Crystal	Space group	System	experimental value	Functional	Remark	Result
trigonal RbFeO6I	P312	at 5 GPa	-	MACE-MPA-0 (machine-learned potential)	-	volume 14.8 Å³/atom
Hf4ZrSnN8	Amm2	-2.4% uniaxial strain along [010]	-	SevenNet-l3i5 (machine-learned potential)	-	volume 12.0 Å³/atom
monoclinic tantalum niobium vanadium oxide (TaNb2VO10)	Cm	at 8 GPa	-	r²SCAN0	-	calculated band gap 3.76 eV
triclinic C6H12N2PdS4	P-1	at 6 GPa	-	r²SCAN+D3(BJ)	-	volume 8.8 Å³/atom
N	C2/c	-	N2 (Pa-3): optical gap 8.5 eV (film, 6 K, VUV absorption)	HSE06+D3	-	calculated smallest direct gap 9.789 eV
monoclinic Cu2GeS3	-	-	-	DFT (r2SCAN)	-	electron effective mass 0.13 m_e
monoclinic Cd3Hg2Se2Te3	Cm	+1.6% biaxial strain in the (001) plane	-	Stillinger-Weber (force field)	-	volume 32.0 Å³/atom
trigonal zirconium hafnium platinum selenide (Zr2Hf2PtSe10)	P3m1	+1.5% uniaxial strain along [11-20]	-	r²SCAN+rVV10	-	energy relative to the unstrained cell 1.973 meV/atom; uniaxial stress, positive in tension 1.737 GPa
monoclinic Ag2SiSe3	Cc	on the lattice of Ag2SiS3	-	hybrid DFT (HSE06)	-	calculated band gap 2.26 eV
monoclinic Cu2SiS3	Cc	-	band gap 2.56 eV (powder)	DFT (r2SCAN)	-	calculated band gap 1.65 eV
orthorhombic tin sulfide (Sn3S)	Pmm2	-	-	DFT (r2SCAN)	-	volume 27.1 Å³/atom
tetragonal rubidium cadmium tin telluride (Rb2CdSnTe4)	I-42m	-	-	PET-OMAD-S+D3(BJ) (machine-learned potential)	-	volume 32.2 Å³/atom
monoclinic Ag-Au-In-Sn compound Ag3AuIn5Sn3	Cm	-	-	SevenNet-0 (machine-learned potential)	-	shear modulus (Hill average) 6.45 GPa; Young's modulus (Hill average) 18.50 GPa; Poisson's ratio (Hill average) 0.434; longitudinal speed of sound in a polycrystal 2.668 km/s; transverse speed of sound in a polycrystal 0.908 km/s; elastic Debye temperature 104.2 K
monoclinic TeO2	C2/c	+4.5% shear strain between [100] and [010]	-	mBEEF	-	electron effective mass 0.50 m_e
IrIn4	Im-3m	-	-	DFT (r2SCAN)	-	formation energy -0.10 eV/atom
orthorhombic zirconium iridium silicide (ZrIrSi)	Pnma	-	-	DFT (r2SCAN)	-	formation energy -1.20 eV/atom
rhombohedral CrGaB2O6	R-3	+2.25% uniaxial strain along [0001], other dimensions held	-	hybrid DFT (HSE06)	-	magnetic moment 0.30 μB/atom
monoclinic Mg2Ge2P3As	C2	-	-	hybrid DFT (HSE06)	-	bulk modulus 69 GPa
monoclinic lead zirconium oxide (Pb2Zr3O8)	C2/m	-	-	hybrid DFT (HSE06)	-	calculated smallest direct gap 4.551 eV
tetragonal lithium mercury aluminum selenide (LiHg2AlSe4)	I-4	-	-	DFT (r2SCAN)	-	volume 26.0 Å³/atom
rhombohedral lutetium copper aluminum germanide (LuCuAl4Ge2)	R-3m	-	-	hybrid DFT (HSE06)	doubtful: it includes the strain energy of another functional's geometry	formation energy -0.35 eV/atom
ReTe2Cl12	P-1	+1.2% uniaxial strain along [001]	-	hybrid DFT (HSE06)	-	calculated band gap 2.33 eV
CS14	R-3m	at 0.5 GPa	-	r²SCAN+D3(BJ)	-	calculated smallest direct gap 2.710 eV
tetragonal gadolinium platinum germanide (GdPt3Ge)	P4mm	-	-	PET-OMat-S (machine-learned potential)	-	shear modulus (Hill average) 54.94 GPa; Young's modulus (Hill average) 143.9 GPa; elastic constant C11 184.1 GPa; elastic constant C12 78.49 GPa; elastic constant C13 97.87 GPa; elastic constant C33 227.8 GPa
Mn8Ga	I4/mmm	-	-	DFT (PBEsol)	-	volume 10.7 Å³/atom
monoclinic CuP2CrSe6	C2	-	-	B3PW91	-	calculated band gap 1.75 eV
trigonal NaSrSbCl6	P312	on the lattice of NaCaSbCl6	-	DD-RSH-CAM	-	calculated smallest direct gap 5.404 eV
trigonal Ba3OS2	P-3m1	P3m1 order with 17% unlike pairs	-	r²SCAN+D3(BJ)-ATM	-	volume 28.3 Å³/atom
trigonal titanium tantalum carbide (Ti3Ta3C4)	P3m1	-	-	DFT (LDA)	doubtful: it includes the strain energy of another functional's geometry	formation energy -0.60 eV/atom
tetragonal Ta-Pt-Pd compound Ta4Pt5Pd	P4/mmm	-	-	optB88-vdW	-	density of states within about 0.2 eV of the Fermi level 0.700 states/eV per atom
orthorhombic CdZn2STe2	C222	-1% biaxial strain in the (001) plane	-	HSE12	-	calculated smallest direct gap 1.081 eV
rhombohedral lead titanium bismuth selenide (Pb2TiBiSe6)	R-3	-3% biaxial strain in the (0001) plane	-	hybrid DFT (HSE06)	-	calculated band gap 0.00 eV